First-principles data

compound	space group	case	functional	remark	result	lab value
β-gallium monoselenide	P63/mmc, No. 194	under an applied pressure of 1 GPa	PBE+D3(BJ)	without LO-TO splitting	highest optical phonon frequency at Γ 309 cm-1	GaSe (hexagonal layered (beta), P63/mmc) at ambient pressure: highest zone-centre phonon 306.4 cm⁻¹ (single crystal, Raman scattering)
CdZn2S3	P3m1, No. 156	+1.6% (0001) biaxial strain, out-of-plane dimension fixed	Stillinger-Weber (force field)	-	elastic strain energy 6.618 meV per atom; average in-plane normal stress (+ tensile, − compressive) 3.052 GPa	-
Co2InAs	P21, No. 4	-	DFT-PBEsol	doubtful	a 4.773 Å; unit cell dimension c 4.947 Å	-
Rb4KNaAu2O2	P4/mmm, No. 123	-4.5% (001) biaxial strain, out-of-plane dimension fixed	CHGNet 0.3.0 (machine-learned potential)	-	elastic strain energy 21.62 meV per atom; average in-plane normal stress (+ tensile, − compressive) -2.351 GPa	-
V6PdSi	Pm-3	-	DFT-PBE	-	average volume per atom 13.5 Å³ per atom	-
LiZnF3	Cmcm, No. 63	under an applied pressure of 8 GPa	MACE-MPA-0 (machine-learned potential)	-	average volume per atom 9.7 Å³ per atom	-
Ta2CN	P-6m2, No. 187	uniaxially strained by +2.4% along [0001], zero transverse strain	SevenNet-0 (machine-learned potential)	-	elastic strain energy 11.78 meV per atom; tension-positive uniaxial stress 13.47 GPa	-
CdSn5O6	Cm, No. 8	uniaxially strained by +1.5% along [100], zero transverse strain	HSE06+D3(BJ)	-	theoretical band gap Eg 0.92 eV	-
NbAg3	Pm-3m, No. 221	-	DFT-PBE	-	average volume per atom 18.3 Å³ per atom	-
Cr4MnFeB4	P4/m, No. 83	-	DFT (LDA)	-	electronic density of states near the Fermi level (within about 0.2 eV) 0.869 states/eV per atom; near-EF spin polarization -4.30 %; largest atomic spin magnetic moment 1.412 μB	-
Sn3S4Se2	Cm, No. 8	-	PBE+D3(BJ)	-	average volume per atom 23.6 Å³ per atom	-
ZrTa6C7	R-3m, No. 166	-	PET-OMat-S (machine-learned potential)	-	formation energy from the elements -0.69 eV atom⁻¹	-
ordered InSe0.5S0.5	P-6m2, No. 187	-	hybrid DFT (HSE06)	-	theoretical band gap Eg 1.12 eV	-
perovskite potassium trifluoromagnesate	Pm-3m, No. 221	-	DFT-PBEsol	-	average volume per atom 12.7 Å³ per atom	volume 12.67 Å³/atom (diffraction)
indium(II) telluride	-	two-dimensional structure	PBE0@PBE	-	theoretical band gap Eg 2.53 eV	-
WMoCo6	P-6m2	+1% biaxial strain in the (0001) plane	DFT (r2SCAN)	-	net magnetic moment μ 0.36 μB/atom	-
Al2TaNbN4O2	P1	-0.8% uniaxial strain along [100]	DFT-PBE	-	hole effective mass (harmonic mean over directions) 2.288 m₀; elastic strain energy 0.419 meV per atom; tension-positive uniaxial stress -0.969 GPa	-
cadmium diiodide	R-3m, No. 166	-	r²SCAN+rVV10	-	Voigt–Reuss–Hill shear modulus 9.45 GPa; polycrystalline Young's modulus (Hill) 24.27 GPa; C11 45.57 GPa; C12 17.12 GPa; C13 8.46 GPa	CdI2 (CdI2 type, P-3m1): shear modulus 8.51 GPa (298 K, Hill average of single-crystal elastic constants, Brillouin scattering)
calcite calcium carbonate	R-3c, No. 167	-	DFT-PBE	-	hole effective mass (harmonic mean over directions) 2.626 m₀	-
TaW	Cmmm, No. 65	(100)-plane biaxial strain: -1.2%	EAM (force field)	without LO-TO splitting	highest optical phonon frequency at Γ 203 cm-1	-
LiSr4Mg	I422, No. 97	-	DFT-PBEsol	-	a 8.585 Å; unit cell dimension c 6.935 Å; theoretical density 2.480 g/cm3; average nearest-neighbor distance 3.585 Å; minimum first-shell distance around Sr 3.643 Å; first-shell Sr bond distance (max.) 4.532 Å	-
BaCrSb2	I4/mmm, No. 139	under uniaxial strain of -1.5% in the [001] direction	DFT-PBEsol	-	electronic density of states near the Fermi level (within about 0.2 eV) 0.763 states/eV per atom; largest atomic spin magnetic moment 3.005 μB; elastic strain energy 0.851 meV per atom; tension-positive uniaxial stress -0.561 GPa	-
V4C	Pm-3m	-	DFT (LDA)	-	electronic density of states near the Fermi level (within about 0.2 eV) 1.282 states/eV per atom	-
B2 NiAl	Pm-3m	-	PET-OMat-S (machine-learned potential)	without LO-TO splitting	highest optical phonon frequency at Γ 293 cm-1	-
Fe2Co3Cu3	P4mm	+2.4% biaxial strain in the (001) plane	DFT (LDA)	-	electronic density of states near the Fermi level (within about 0.2 eV) 0.809 states/eV per atom; near-EF spin polarization -56.51 %; largest atomic spin magnetic moment 2.746 μB	-
Co2NiSi6	P-3m1, No. 164	-	DFT-PBE	-	electronic density of states near the Fermi level (within about 0.2 eV) 0.234 states/eV per atom	-
Bi2Te2Se	-	two-dimensional structure, +3% in-plane biaxial strain	PBE+D3(BJ)	-	average electron effective mass 0.09 m₀	-
W3ReS5Se3	P3m1	-	optB88-vdW	-	electronic density of states near the Fermi level (within about 0.4 eV) 0.236 states/eV per atom; largest atomic spin magnetic moment 0.001 μB	-
ordered In0.8Al0.2Sb	Imm2, No. 44	under +1.12% shear between [100] and [001]	DFT-PBEsol	-	average nearest-neighbor distance 2.759 Å; minimum first-shell distance around Al 2.673 Å; first-shell Al bond distance (max.) 2.717 Å	-
ordered CdSe0.25Te0.75	P3m1, No. 156	-	DFT (r2SCAN)	-	lowest Γ-point phonon frequency excluding acoustic modes (imaginary reported as negative) 24.23 cm-1	-
BiSbSe2Te	R3m, No. 160	(0001)-plane biaxial strain: -1.2%	PBE+D3(BJ)	without LO-TO splitting	highest optical phonon frequency at Γ 186 cm-1	unstrained BiSbSe2Te (R3m): highest zone-centre phonon 186.6 cm⁻¹ (5 K, polarised Raman scattering)
ordered W0.75Mo0.25O3	I4mm, No. 107	under uniaxial strain of -2.4% in the [110] direction	DFT-PBEsol	doubtful	hole effective mass (harmonic mean over directions) 1.617 m₀	-